crystal & space group & method & cell volume per atom [Å³/atom] & expt. \\
\hline
In3GaAl2As2Sb4 & C2, no. 5 & DFT-r2SCAN & 24.0 & - \\
Sc2PdPtSb2 & P-4m2, no. 115 & DFT-r2SCAN & 21.3 & - \\
Pt2STe & P21/m, no. 11 & PET-OMAD-S (machine-learned potential) & 20.2 & - \\
wurtzite GaP & P63mc & PBE+D3(BJ) & 20.7 & GaP (F-43m): volume 20.24 Å³/atom (diffraction) \\
rock-salt AgBr & Fm-3m, no. 225 & DFT-PBE & 24.9 & volume 24.04 Å³/atom (diffraction) \\
SnSiGe2 & Pmn21, no. 31 & MACE-MPA-0 (machine-learned potential) & 25.0 & - \\
SrCa3Si8 & C222, no. 21 & PET-OMAD-S (machine-learned potential) & 20.5 & - \\
ScInN2 & R-3m & PET-OMAD-S (machine-learned potential) & 11.8 & - \\